Computed values

WSSe (R3m) / HSE06+D3 / calculated band gap 1.56 eV [expt.: WSSe (R3m): optical gap 1.84 eV (film, 1 layer, photoluminescence band centre)]
CaAuGa6 (P4/mmm) / vdW-DF / density of states within about 0.2 eV of the Fermi level 0.297 states/eV per atom
Ca2MgPd4Ga3 (P-4m2) / DFT (PBEsol) (remark: without LO-TO splitting) / highest zone-center phonon frequency 274 cm⁻¹
MnFe14Si (Cmmm), +1.5% axial strain in the [100] direction / DFT (PBEsol) / density of states within about 0.4 eV of the Fermi level 1.020 states/eV per atom / spin polarisation near the Fermi level 26.84 % / largest spin moment on one atom 2.262 μB / energy relative to the unstrained cell 1.252 meV/atom / uniaxial stress, positive in tension 2.460 GPa
Cd3STe2 (P3m1) / DFT (PBEsol) / elastic constant C44 11.66 GPa / Poisson's ratio (Hill average) 0.363 / longitudinal speed of sound in a polycrystal 3.382 km/s / transverse speed of sound in a polycrystal 1.568 km/s / elastic Debye temperature 167.6 K
Ba3PbO4 (Amm2) / HSE06 hybrid DFT / volume 20.5 Å³ per atom
CuSnO2 (C2/m), biaxially strained by -1.5% in the (010) plane / r2SCAN+D3(BJ) / net magnetic moment 0.00 μB per atom
HgGa4As4S (R3m), biaxially strained by +2.4% in the (10-10) plane / HSE06 hybrid DFT / calculated band gap 0.72 eV
Ag2Se (Pn-3m) / HSE06 hybrid DFT / volume 30.8 Å³ per atom [expt.: Ag2Se (P212121): volume 19.80 Å³/atom (diffraction)]
C24H16 (P2_1), pressurized to 4 GPa / r2SCAN+D3(BJ) / lowest optical phonon at the zone centre (negative if imaginary) 39.16 cm⁻¹
Zr4CoNi3Ge4 (I-42m) / r2SCAN meta-GGA / density of states within about 0.4 eV of the Fermi level 0.649 states/eV per atom
Mg2Ge (P4/nmm) / MACE-MPA-0 (machine-learned potential) / energy relative to the Fm-3m structure 87.79 meV/atom